We ran HSE06 hybrid DFT on CeCl2F6 (C2, No. 5) and found that its theoretical smallest direct band-gap energy Eg,dir is 2.69 eV.

We ran r2SCAN+rVV10 on InSbO4 (I41md) and found that its ΔHf is -1.75 eV atom⁻¹.

When Cu4KRbSi2 (P-6m2, No. 187) is calculated with DFT (PBEsol), the phonon-limited electrical resistivity at 300 K in the lowest-resistivity direction is 12.70 μΩ cm, the ratio of the resistivity along the least conductive direction to that along the most conductive is 190.42, the resistivity due to phonon scattering at 77 K, calculated with Ziman's formula is 3.65 μΩ cm, the phonon-limited TCR at 300 K is 0.35 % per K, the τ_Drude(300 K) is 9.9 fs and the unscreened plasma energy ħω_p calculated with the PBEsol functional is 5.11 eV.

We ran DFT (PBEsol) on AuHfZr2 (P42/mmc, No. 131) and found that its intrinsic resistivity at 300 K is 47.8 μΩ cm.

We ran rev-vdW-DF2 on zirconium dibromide (R3m, No. 160) and found that its ρ is 5.62 g/cm^3 and its energy relative to competing phases is -77 meV/atom. As measured, ZrBr2 (phase not stated) has a density of 5 g/cm³.

When Ra2PdZrO6 (R3m) is calculated with HSE06 hybrid DFT, the theoretical smallest direct band-gap energy Eg,dir is 3.59 eV.

When Ni3Ta2 (P4/nmm, No. 129) is calculated with r2SCAN+rVV10, the V/N is 13.3 Å³/atom.

When γ-lithium aluminate is calculated with r2SCAN+rVV10, the V/N is 10.3 Å³/atom. Measurements on it find a volume of 10.52 Å³/atom (diffraction).

When TiRuIrIn (P42/mmc) is calculated with r2SCAN with the coupling to phonons, the γ (r2SCAN) is 1.63 mJ/(mol K²).

We ran HSE06 hybrid DFT on BiTaO4 (P2/c) and found that its theoretical smallest direct band-gap energy Eg,dir is 3.97 eV and its ρ is 9.44 g/cm^3. In experiments on BiTaO4 (phase not stated), the density is 9.149 g/cm³ (from XRD lattice parameters). In experiments on BiTaO4 (P-1), the band gap is 3.06 eV (powder, UV-vis diffuse reflectance).

We ran r2SCAN meta-GGA on In2Sr (Imma, No. 74) and found that its V/N is 29.9 Å³/atom.

When C4MoSc2Ta (P63/mmc, No. 194) is calculated with PBEsol with the coupling to phonons, the Sommerfeld coefficient is 13.54 mJ/(mol K²).

We ran r2SCAN meta-GGA on CsNb9Se18 (P-3m1, No. 164) (wavelength: 555, thickness: 200) and found that its minimum plasma energy over polarizations is 0.12 eV, its Ep,mid/Ep,max of the three principal plasma energies is 1, its power reflection coefficient at 555 nm is 30 %, its negative of the ratio of the real to the imaginary part of the permittivity at 555 nm is 0.00, its CIE 1976 lightness (L*) is 61 and its CIELAB a* is 2.

When AuInLiMg (F-43m, No. 216) is calculated with r2SCAN meta-GGA, the ρ is 8.00 g/cm^3, the cohesive energy per atom is 2.78 eV atom⁻¹ and the N(EF) is 0.22 per eV per atom.

We ran r2SCAN+rVV10 on potassium tetrafluoroaluminate (P4/mbm, No. 127) (remark: without LO-TO splitting) and found that its maximum zone-center phonon frequency (no LO-TO splitting) is 670 cm-1.

We ran DD-r2SCANH with spin-orbit coupling on calcium lanthanum sulfide (I-42d, No. 122) and found that its theoretical electronic band gap is 3.41 eV. Experiment gives CaLa2S4 (Th3P4 type, I-43d) a band gap of 2.7 eV (powder).